{"formula": "C₁₂H₄F₄Cl₂O₂", "sg": "P1̄", "case": "under 1 GPa pressure", "xc": "rVV10", "remark": "without LO-TO splitting", "highest-frequency Γ mode without LO–TO splitting [cm⁻¹]": 3134}
{"formula": "Ir₂Pb", "sg": "Pnma", "xc": "DFT (PBEsol)", "remark": "without LO-TO splitting", "highest-frequency Γ mode without LO–TO splitting [cm⁻¹]": 177}
{"formula": "Au7Pt2", "sg": "P-31m", "xc": "EAM (force field)", "remark": "without LO-TO splitting", "highest-frequency Γ mode without LO–TO splitting [cm⁻¹]": 123}
{"formula": "Al₃InP₄S₁₂Se₄", "sg": "P1", "xc": "SevenNet-0+D3(BJ) (machine-learned potential)", "remark": "without LO-TO splitting", "highest-frequency Γ mode without LO–TO splitting [cm⁻¹]": 499}
{"formula": "NiAgRu₆", "sg": "P2/m", "xc": "r2SCAN meta-GGA", "remark": "without LO-TO splitting", "highest-frequency Γ mode without LO–TO splitting [cm⁻¹]": 243}
{"formula": "Na₂SiMoN₄", "sg": "I4̄", "xc": "PET-OMat-S (machine-learned potential)", "remark": "without LO-TO splitting", "highest-frequency Γ mode without LO–TO splitting [cm⁻¹]": 992}
{"formula": "CO₂", "sg": "R3̄c", "case": "under 2 GPa pressure", "experimental value": "CO2 (alpha-CO2 (cubic), Pa-3): highest zone-centre phonon 2344 cm⁻¹ (film, 65 K, infrared transmission spectroscopy)", "xc": "PET-OMAD-S+D3(BJ) (machine-learned potential)", "remark": "without LO-TO splitting", "highest-frequency Γ mode without LO–TO splitting [cm⁻¹]": 2394}
{"formula": "FeTi2Si2", "sg": "Immm", "xc": "PET-OMat-S (machine-learned potential)", "remark": "without LO-TO splitting", "highest-frequency Γ mode without LO–TO splitting [cm⁻¹]": 475}
{"formula": "Mg₂WO₅", "sg": "Cmcm", "xc": "PET-OMat-S (machine-learned potential)", "remark": "without LO-TO splitting", "highest-frequency Γ mode without LO–TO splitting [cm⁻¹]": 850}
{"formula": "C8H10N2O3", "sg": "Cc", "xc": "PET-OMat-S+D3(BJ) (machine-learned potential)", "remark": "doubtful: it relaxed to a cell whose proportions differ from the given one's by over 8%; without LO-TO splitting", "highest-frequency Γ mode without LO–TO splitting [cm⁻¹]": 3224}
{"formula": "Zr₅Cu₂Zn", "sg": "I4/mmm", "xc": "PET-OMat-S (machine-learned potential)", "remark": "without LO-TO splitting", "highest-frequency Γ mode without LO–TO splitting [cm⁻¹]": 206}
{"formula": "ScCu₅", "sg": "F4̄3m", "xc": "HSE06 hybrid DFT", "remark": "without LO-TO splitting", "highest-frequency Γ mode without LO–TO splitting [cm⁻¹]": 326}
{"formula": "MgRuAl", "sg": "Amm2", "xc": "HSE06 hybrid DFT", "remark": "without LO-TO splitting", "highest-frequency Γ mode without LO–TO splitting [cm⁻¹]": 442}
{"formula": "Ti2Co2Ag", "sg": "P4/mbm", "xc": "PET-OMat-S (machine-learned potential)", "remark": "without LO-TO splitting", "highest-frequency Γ mode without LO–TO splitting [cm⁻¹]": 271}
{"formula": "NbPbAs", "sg": "P4/nmm", "xc": "DFT (PBEsol)", "remark": "without LO-TO splitting", "highest-frequency Γ mode without LO–TO splitting [cm⁻¹]": 247}
{"formula": "CaRu2BGe2", "sg": "P4/mmm", "xc": "DFT (PBEsol)", "remark": "without LO-TO splitting", "highest-frequency Γ mode without LO–TO splitting [cm⁻¹]": 577}